DFT results

ZrN in Immm
functional: PET-OMat-S (machine-learned potential)
V/N: 12 Å³/atom
experiment: ZrN (Fm-3m): volume 11.99 Å³/atom (diffraction)

monoclinic HfTiMo2Si4 in C2/m
functional: PET-OMAD-S (machine-learned potential)
V/N: 15 Å³/atom

KSbSe2 in P2/c
functional: PET-OMat-S+D3(BJ) (machine-learned potential)
V/N: 31 Å³/atom
experiment: KSbSe2 (P-1): volume 30.48 Å³/atom (diffraction)

cubic ordered Zn0.25Cd0.75Te in P-43m
functional: GGA-PBE
V/N: 34 Å³/atom

ellisite (Tl3AsS3) in R3m
functional: r²SCAN
V/N: 28 Å³/atom
experiment: volume 26.41 Å³/atom (diffraction)

Ba3Zr2SnO9 in P-3m1
functional: rigid-ion Morse (force field)
V/N: 15 Å³/atom

wolframite-type indium vanadate in P2/c
functional: GGA-PBE
V/N: 11 Å³/atom
experiment: InVO4 (Cmcm): volume 13.53 Å³/atom (diffraction)

monoclinic WMo2Re2S10 in Cm
functional: PBE+D3(BJ)
V/N: 17 Å³/atom